First-principles data

We ran HSE06+D3 on TiGeO3 (space group R-3, No. 148) and found that its calculated minimum direct band gap is 2.43 eV, its mass density is 4.17 g cm⁻³ and its formation energy ΔE_cp relative to the most competing phases is 138 meV atom⁻¹. We ran hybrid DFT (HSE06) on KGeON (space group Pca21, No. 29) and found that its calculated minimum direct band gap is 4.47 eV. We ran hybrid DFT (HSE06) on CaAg2S2 (space group P-3m1, No. 164) and found that its calculated minimum direct band gap is 1.86 eV and its calculated electronic band gap E_g with SOC included is 1.85 eV. We ran hybrid DFT (HSE06) on CaBe2N2 (space group I4/mcm, No. 140) and found that its calculated minimum direct band gap is 3.79 eV. We ran hybrid DFT (HSE06) on FeAsS (space group P21/c) and found that its calculated minimum direct band gap is 1.65 eV and its calculated electronic band gap E_g with SOC included is 1.27 eV. In the lab, it shows a band gap of 0.78 eV. We ran hybrid DFT (HSE06) on MgZn4S5 (space group I-4) and found that its calculated minimum direct band gap is 3.65 eV. We ran hybrid DFT (HSE06) on NaGaTe2 (space group I4/mcm) and found that its calculated minimum direct band gap is 1.04 eV. When orthorhombic lanthanum gallium oxide is calculated with hybrid DFT (HSE06), the calculated minimum direct band gap is 5.51 eV. Experiment gives it a band gap of 4.4 eV (orthorhombic perovskite). We ran hybrid DFT (HSE06) on scandium zirconate (space group P-1, No. 2) and found that its calculated minimum direct band gap is 5.87 eV. When SrLaZnRuO6 (space group P21, No. 4) is calculated with hybrid DFT (HSE06), the calculated minimum direct band gap is 2.74 eV. We ran hybrid DFT (HSE06) on BaI2·2H2O (space group C2/c, No. 15) and found that its calculated minimum direct band gap is 4.84 eV. When anti-Ruddlesden-Popper Sr4Sb2O is calculated with r2SCAN0, the calculated minimum direct band gap is 2.54 eV, the calculated electronic band gap E_g with SOC included is 2.20 eV, the mass density is 4.76 g cm⁻³ and the formation energy ΔE_cp relative to the most competing phases is -76 meV atom⁻¹. When Rb2VO3 (space group Cmce) is calculated with hybrid DFT (HSE06), the calculated minimum direct band gap is 2.80 eV, the mass density is 3.78 g cm⁻³ and the formation energy ΔE_cp relative to the most competing phases is 27 meV atom⁻¹. When aluminium antimonide is calculated with hybrid DFT (HSE06), the calculated minimum direct band gap is 2.24 eV and the calculated electronic band gap E_g with SOC included is 1.55 eV. Measurements on it find a smallest direct gap of 2.3 eV (zincblende, 0 K, at zone centre) and a band gap of 1.58 eV (sphalerite, 300 K, indirect). When CaGeN (space group C2/m, No. 12) is calculated with hybrid DFT (HSE06), the calculated minimum direct band gap is 1.00 eV. We ran r2SCAN+U on CuTaO3 (space group C2/m, No. 12) and found that its calculated minimum direct band gap is 2.35 eV. In the lab, CuTaO3 (R-3c) shows a band gap of 2.23 eV (powder, diffuse reflectance). When Cd4Se3S (space group P-43m, No. 215) is calculated with hybrid DFT (HSE06), the calculated minimum direct band gap is 1.64 eV and the calculated electronic band gap E_g with SOC included is 1.52 eV. When B20 RuGe is calculated with hybrid DFT (HSE06), the calculated minimum direct band gap is 0.70 eV and the calculated electronic band gap E_g with SOC included is 0.52 eV. Experiment gives it a band gap of 0.15 eV (B20 cubic, ceramic, electrical resistivity). We ran hybrid DFT (HSE06) on BaAg2SiTe4 (space group I-42m, No. 121) and found that its calculated minimum direct band gap is 0.61 eV and its calculated electronic band gap E_g with SOC included is 0.64 eV. When CaMg2Bi2 (space group P-3m1, No. 164) is calculated with hybrid DFT (HSE06), the calculated minimum direct band gap is 1.13 eV. We ran hybrid DFT (HSE06) on AgCd2AlSe4 (space group I-42m) and found that its calculated minimum direct band gap is 1.82 eV. When Magnéli phase tetratitanium heptaoxide is calculated with hybrid DFT (HSE06), the calculated minimum direct band gap is 1.59 eV, the mass density is 4.30 g cm⁻³ and the formation energy ΔE_cp relative to the most competing phases is 19 meV atom⁻¹. When it is measured, the density is 4.32 g/cm³ (room-temperature triclinic, 298 K, X-ray density). We ran HSEsol on BiAsTeSe2 (space group R3m) and found that its calculated minimum direct band gap is 0.78 eV, its mass density is 6.90 g cm⁻³ and its formation energy ΔE_cp relative to the most competing phases is 17 meV atom⁻¹. When YCrO3 (space group Pnma) is calculated with hybrid DFT (HSE06), the calculated minimum direct band gap is 4.51 eV. When chalcopyrite GaAlAs2 (space group I-42d) is calculated with r2SCAN+rVV10, the calculated minimum direct band gap is 1.73 eV. When BaPbMnS4 (space group Fdd2, No. 43) is calculated with hybrid DFT (HSE06), the calculated minimum direct band gap is 1.97 eV. When La3MnFeSe7 (space group P63, No. 173) is calculated with hybrid DFT (HSE06), the calculated minimum direct band gap is 1.97 eV. We ran hybrid DFT (HSE06) on ilmenite-type cadmium metagermanate and found that its calculated minimum direct band gap is 3.52 eV. We ran hybrid DFT (HSE06) on Sr2Bi2S5 (space group P-3m1) and found that its calculated minimum direct band gap is 1.69 eV and its calculated electronic band gap E_g with SOC included is 1.05 eV. We ran hybrid DFT (HSE06) on ZnBeTe2 (space group P-4m2, No. 115) and found that its calculated minimum direct band gap is 2.79 eV. We ran hybrid DFT (HSE06) on Mg4TeSe3 (space group I-42m, No. 121) and found that its calculated minimum direct band gap is 3.30 eV. We ran DFT (r2SCAN) on Ba2YNbO6 (space group Fm-3m) and found that its calculated minimum direct band gap is 3.53 eV. Measurements on Ba2YNbO6 (Fm-3m) find a band gap of 3.8 eV (powder, diffuse reflectance).